Calculated properties

With DFT (PBEsol), we obtain for hexagonal hafnium titanium germanide (HfTiGe) [P6̄2m, #189] ([112̄0] axis strained uniaxially by -1%) a volume of 17 Å³/atom. With DFT (PBEsol), we obtain for rutile GeO₂ a density of 6.144 g/cm³, a mean distance to the nearest neighbour of 1.885 Å, a lattice constant a of 4.426 Å, a lattice constant c of 2.887 Å and a mean distance from the Ge site to its 6 nearest neighbours of 1.896 Å. In experiments on it, the density is 6.239 g/cm³ (tetragonal, 298 K) and a = 4.396 Å (298 K, X-ray powder diffraction). Calculations on orthorhombic Ba₂MgBi₂ intermetallic [Cmc2₁, #36] ([010] axis strained uniaxially by -1.6%) with r2SCAN meta-GGA yield a lattice constant a of 5.019 Å, a lattice constant b of 18.43 Å, a lattice constant c of 8.699 Å, a density of 5.917 g/cm³, a mean distance to the nearest neighbour of 3.193 Å and a shortest distance from Mg to its first shell of neighbours of 2.956 Å. Calculations on tetragonal La1 Mn1 N1 Si1 [P4/nmm, #129] with HSE06 hybrid DFT yield a density of states within about 0.2 eV of the Fermi level of 0.310 states/eV per atom, a spin polarisation near the Fermi level of -12.82 % and a largest spin moment on one atom of 3.077 μB.